formula & symmetry & system & method & remark & result & measured \\
\hline
orthorhombic ordered MnSe0.5Te0.5 & Pmmn & - & PBEsol+DMFT & not the ground state & largest local d moment surviving at long times in the paramagnet 4.418 Bohr magnetons; largest instantaneous d-electron local moment 4.465 Bohr magnetons & - \\
cubic Ba2UPbO6 & Fm-3m & - & TASK & - & theoretical energy band gap 1.31 eV & - \\
triclinic ordered AgCd0.5Zn1.5GaS4 & P1 & at 2 GPa & DFT-PBEsol & - & average volume per atom 20.2 A^3/atom & - \\
tetragonal FeGe2 & I4/mcm & - & LAK & - & optical reflectivity at a wavelength of 589 nm 55.66 %; n at 589 nm 3.568; k at 589 nm 3.365; n at 193 nm 1.082; k at 193 nm 2.872 & - \\
C14H9I & Pnma & - & vdW-DF3-opt1 & doubtful & m_h* (harmonic average over directions) 2.706 m0 & - \\
MoAl2 & I4/mmm & - & DFT-HSE06 & - & lowest zone-center optical phonon frequency (negative if imaginary) 233.2 cm^-1 & - \\
orthorhombic ordered Cd0.2Hg0.6Zn0.2Se & Imm2 & - & DFT-r2SCAN & - & lattice constant a 4.279 Å; b lattice parameter 4.280 Å; unit-cell edge length c 30.60 Å; ρ 6.962 g/cm3; average nearest-neighbor distance 2.611 Å & - \\
tetragonal ordered Ga0.6Al0.4As & I-4m2 & -1.5% uniaxial strain along [100] & DFT-PBEsol & - & average electron effective mass 0.07 m0 & - \\
orthorhombic PbSnS2 & Amm2 & on the lattice of PbSnSe2 & DFT-HSE06 & - & theoretical energy band gap 1.52 eV & unstrained PbSnS2 (Pnma): optical gap 1.05 eV \\
tetragonal In3Al2B2N7 & I4mm & at 6 GPa & v2-sregTM & - & DOS near E_F (about ±0.4 eV) 0.108 states/eV per atom & - \\
rhombohedral Pb2LaTaO6 & R-3 & - & DFT-PBEsol & - & theoretical energy band gap 2.75 eV & - \\
orthorhombic CaAu2SiS4 & I222 & - & DFT-r2SCAN & - & theoretical energy band gap 1.53 eV & - \\
Pb2Mg2SSe3 & P4mm & at 1.5 GPa & GLLB-SC & - & m_h* (harmonic average over directions) 0.292 m0 & - \\
orthorhombic TiCo4Ga3 & Pmmm & - & MACE-MPA-0 (machine-learned potential) & - & lowest zone-center optical phonon frequency (negative if imaginary) 104.9 cm^-1 & - \\
rhombohedral NbWS4 & R3m & - & r²SCAN+D3(BJ) & - & E_form -1.11 eV atom⁻¹ & - \\
monoclinic CdPb4Se3Te2 & Cm & - & DFT-r2SCAN & - & mean bond length between the Pb site and its 4 nearest neighbours 3.111 Å & - \\
Ir4Al5 & P-1 & - & DFT-PBEsol & doubtful: it relaxed to a cell whose proportions differ from the given one's by over 8% & average volume per atom 14.1 A^3/atom & - \\
Ta2WMoN4 & P3m1 & at 2 GPa & DFT-r2SCAN & - & average volume per atom 10.4 A^3/atom & - \\
monoclinic Pb3MoO6 & C2/m & -3% biaxial strain in the (001) plane & EV93 & - & m_h* (harmonic average over directions) 0.621 m0; median optical transition energy 4.598 eV & - \\
cubic HfO2 & Pa-3 & on the lattice of PtO2 & DFT-PBEsol & - & energy at which optical absorption first reaches 10 per micrometre 5.128 eV; optical reflectivity at a wavelength of 589 nm 16.80 %; n at 589 nm 2.389; k at 589 nm 0.000; n at 193 nm 3.016; k at 193 nm 1.895 & unstrained HfO2 (phase not stated): refractive index 1.95 (infrared) \\
rhombohedral Na2ScInCl6 & R3 & R3 order with 38% unlike pairs & DFT-PBEsol & - & E_form -1.75 eV atom⁻¹ & - \\
tetragonal ordered Ba0.75Sr0.25Mg & P4/mmm & +1.5% uniaxial strain along [001] & DFT (LDA) & - & average volume per atom 36.3 A^3/atom & - \\
MgTiN2 & R-3m & - & B1WC & - & theoretical lowest direct band-gap energy E_dir 2.598 eV & - \\
Fe2Co2Cu5Au3 & Cm & -0.5% biaxial strain in the (001) plane & DFT-r2SCAN & - & average volume per atom 13.2 A^3/atom & - \\
orthorhombic CdBe4S2Se3 & Imm2 & - & DFT-HSE06 & - & average volume per atom 17.9 A^3/atom & - \\
tetragonal Mg4HfAg5 & P4/mmm & - & LAK & - & optical reflectivity at a wavelength of 589 nm 50.53 %; n at 589 nm 1.924; k at 589 nm 2.647; n at 193 nm 0.873; k at 193 nm 1.474 & - \\
rhombohedral Ca3Nb2O8 & R-3m & - & DFT-HSE06 & - & average electron effective mass 0.46 m0 & - \\
monoclinic Ni2AuAgSb4 & P2/m & - & DFT-PBEsol & - & bulk modulus B_0 103 GPa & - \\
C3Cl3N3 & C2/c & at 4 GPa & r²SCAN+D3(BJ) & - & average volume per atom 14.2 A^3/atom & C3Cl3N3 (Pmmn) at ambient pressure: volume 21.63 Å³/atom (diffraction) \\
tetragonal Mn3FeNi4 & P4/mmm & - & DFT-PBEsol & - & ρ 8.161 g/cm3; average nearest-neighbor distance 2.482 Å; lattice constant a 2.693 Å; unit-cell edge length c 12.78 Å; average distance from the Ni site to its first coordination shell 2.586 Å & - \\
monoclinic VCo3Ni2 & C2/m & - & PBEsol+DMFT & - & largest local d moment surviving at long times in the paramagnet 0.478 Bohr magnetons; largest instantaneous d-electron local moment 1.866 Bohr magnetons; QP mass enhancement 1.715 & - \\
delafossite CuAlO2 & R-3m & -2% uniaxial strain along [0001] & DFT-HSE06 & - & lattice constant a 2.866 Å; unit-cell edge length c 16.62 Å; ρ 5.163 g/cm3; average nearest-neighbor distance 1.850 Å; shortest Cu nearest-neighbour distance 1.833 Å; distance from Cu to its farthest first-shell neighbor 1.833 Å & unstrained CuAlO2 (delafossite, R-3m): a = 2.86, c = 16.95 Å; unstrained CuAlO2 (rhombohedral, R-3m): density 5.104 g/cm³ (X-ray) \\